- wolframite NiWO4, start: r²SCAN: G₀W₀@r2SCAN QP gap Eg from r2SCAN-based G0W0 3.48 eV, minimum direct quasiparticle gap within a single spin channel (G_0W_0, r²SCAN starting point) 3.55 eV, CBM exchange splitting ΔEex (G₀W₀/r²SCAN) 0.00 eV, exchange splitting of the valence band maximum from G₀W₀ on top of r²SCAN 0.00 eV [experimental value: band gap 2.97 eV (wolframite)]
- Ca2Ru3O8 (C2/m), ion: O, by: vacancy, directions: 1: a learned potential (on structures that it relaxed and DFT didn't) diffusion barrier of oxygen vacancies along the easiest route, computed with a machine-learning force field (MLFF) 1.10 eV
- In(TeO3)F (P21/m), (010) surface: DFT-r2SCAN ionization potential (IP) 7.25 eV
- Bi2Se2S (Pnma): r2SCAN+rVV10 formation energy per atom -0.44 eV/atom
- spinel Co2TiO4 (110) (Fd-3m), slab: large: RPBE OOH adsorption energy (RPBE) 3.443 eV
- Sc3Pb (I4/mmm): DFT-r2SCAN largest site-resolved magnetic moment 0.41 Bohr magnetons, magnetic polarization J 0.00 T, magnitude of the spin polarisation of the Fermi-level density of states 0.00 %, energy gain of the FM state over the most stable alternative spin configuration -14 meV per magnetic atom
- Ta3O6N (Cm): r2SCAN+rVV10 formation energy per atom -2.83 eV/atom
- Sc4AgZn3 (11-20) (R-3m): DFT-r2SCAN surface energy γ 1.39 J/m²
- CaPd3Sn2 (C2/m): DFT-r2SCAN magnetic moment per atom 0.00 μB/atom
- Ruddlesden–Popper Sr3Ti2O7 (I4/mmm): r2SCAN (on a learned potential's structures, which DFT didn't relax again where its forces were small, with any size correction from that potential's own relaxations) migration energy Em of Cu_i along the easiest route 0.187 eV
- wurtz-stannite Ag2CdGeS4: DFT-HSE06 calculated Eg (direct) 1.77 eV, ρ 4.72 g/cc, energy relative to competing phases -12 meV atom⁻¹ [experimental value: density 4.8334 g/cm³ (orthorhombic, Pmn2_1, X-ray density); Ag2CdGeS4 (Pna21): band gap 2.32 eV (UV/vis/NIR diffuse reflectance)]
- Ba2LuSbO6 (Fm-3m): an estimate of Ce³⁺'s light (r2SCAN+U ΔSCF and a learned potential's force constants) estimated Ce³⁺ Stokes shift 0.20 eV, estimated FWHM of each of the two Ce³⁺ emission bands at 300 K 187 meV
- alpha-MnAs (P63/mmc): DFT-r2SCAN magnetic moment per atom 1.83 μB/atom [experimental value: saturation moment per atom 1.7 μB (hexagonal NiAs-type, single crystal, 0 K, magnetization)]
- CsCl-type CaHg (221): r2SCAN+rVV10 work function Φ 3.05 eV
- Sc5Al2Ge2 (010) (Pnma): r2SCAN+rVV10 work function Φ 4.69 eV
- LiSb3O8 (C2/c): DFT-r2SCAN ρ 6.19 g/cc, cohesive energy (E_coh) 4.30 eV/atom
- 1T-Ta2CS2: vdW-DF-cx formation energy per atom -1.03 eV/atom
- Na3InF6 (P21/c): r2SCAN+rVV10 magnetic moment per atom 0.00 μB/atom
- Rb2CuTaS4 (Fddd): DFT-r2SCAN bulk modulus B 20 GPa
- Ba3Bi4O12 (Im-3m), (211) surface: r2SCAN+rVV10 surface energy γ 0.99 J/m²
- ordered Mg0.5Hg0.25Zn0.25S (001) (I-42m): r2SCAN+rVV10 surface energy γ 0.80 J/m²
- Sr7Mg16CrO24 (Cm): DFT-r2SCAN formation energy per atom -2.82 eV/atom
- La17Sn6VO36 (P1): DFT-r2SCAN V/N 17.3 Å3/atom
- SrPtIn6 (P-6m2): r2SCAN+rVV10 (remark: with most of the surface rearranged) weighted surface energy γ̄ (Wulff shape) 0.543 J/m², flatness of the Wulff construction 1, sphericity of the Wulff shape 0.96, formation energy E_f of 5 nm NPs -0.165 eV/atom